The (11-20) surface of Ti4AuAsN2 in P-6m2 (7.7 Å film) was studied in DFT-PBEsol, where its surface energy equals 1.99 J/m2.

A (110) film of ordered Hf<sub>0.5</sub>Zr<sub>0.5</sub>Ag (thickness of about 7 Å, with substitution of the outermost Zr by Nb) was studied in DFT-r2SCAN, where its density of states within about 0.2 eV of the Fermi level equals 0.666 states/eV per atom.

Within DFT-PBEsol, Lu<sub>4</sub>Co<sub>2</sub>Sn<sub>5</sub> intermetallic in C2/m is found to have a formation energy of -0.56 eV/atom.

Within DFT-r2SCAN, the (110) surface of Sc3CuO in Cmcm (12.5 Å film) is found to have a work function of 3.13 eV.

A neutral H interstitial defect in CaLa<sub>2</sub>Ru intermetallic in C2/m (24 atoms per supercell, pure elements as reference) was studied in DFT-HSE06 (remark: doubtful: it includes the strain energy of another functional's geometry), where its formation energy equals -0.69 eV.

A neutral Zn vacancy (next to 2 Pd and 8 Zn) in ZrPdZn<sub>11</sub> intermetallic in P-1 (periodic cell with 26 atoms) was studied in DFT-r2SCAN, where its mean outward shift of the defect site's first shell of neighbours equals -0.091 Å and its largest shift of a host atom equals 0.152 Å.

Within PET-MAD-S 1.6 (machine-learned potential), ScTiPd<sub>3</sub>Au<sub>4</sub> intermetallic in Cm is found to have a transverse speed of sound in a polycrystal of 1.835 km/s and an elastic Debye temperature of 241.2 K.

Within DFT-HSE06, a substitutional Li impurity at the Ga site (9-fold site) in Nb<sub>5</sub>Ga<sub>4</sub> intermetallic in P6<sub>3</sub>/mcm (1 out of 16) is found to have a substitution energy of 2.51 eV.

Within PET-OMat-S (machine-learned potential), ordered PtSn<sub>0.25</sub>Ge<sub>0.75</sub>Se in P1 is found to have a formation energy of -0.54 eV/atom.

Within PET-OMat-S (machine-learned potential), a neutral Fe-on-Pt antisite (site 4 of 5) in FePt<sub>12</sub>In<sub>3</sub> intermetallic in P4/mmm (32 atoms per supercell, pure elements as reference) is found to have a formation energy of 0.11 eV.

MgAl2S4 in I-42m was studied in GW (G0W0@HSE06), where its calculated band gap equals 5.02 eV. Experiment gives MgAl2S4 (Pnma) an optical gap of 4.33 eV (at 13 K, by optical absorption, on a single crystal).

Within rVV10, a substitutional Hf impurity at the Bi site in rhombohedral bismuth triselenide in R-3m (1 out of 14) is found to have a calculated widest gap near the Fermi level of 0.531 eV and a calculated gap between filled and empty levels of 0.000 eV. In the lab, undoped Bi2Se3 (tetradymite, R-3m) shows a band gap of 0.27 eV (298 K).

The (010) face of Sr<sub>2</sub>Ni<sub>2</sub>Sn<sub>2</sub>N (strontium nickel tin nitride) in C2/m (8.3 Å thick layer) was studied in r2SCAN+rVV10, where its surface energy equals 1.23 J/m2.

A substitutional Nb impurity at the Mg site in chalcopyrite magnesium germanium diarsenide (1 out of 10) was studied in DFT-r2SCAN, where its net spin moment of the cell equals 1 μB and its largest spin moment on one atom equals 0.620 μB.

Within vdW-DF3-opt1, the (110) face of Au<sub>3</sub>Sn<sub>2</sub>Sb<sub>2</sub> (gold tin antimonide) in C2/m (8.1 Å thick layer) (remark: doubtful: it includes the strain energy of another functional's geometry) is found to have a surface energy of 0.66 J/m2.

I substituting for S (next to 3 Cd and 1 Mn) in Cd4MnS5 in I-4 (1 in 15) was studied in DFT-PBEsol (remark: doubtful: the moment doesn't fit the electron count, so bands are partly filled on this k-mesh), where its net spin moment of the cell equals 14.65 μB and its largest spin moment on one atom equals 4.084 μB.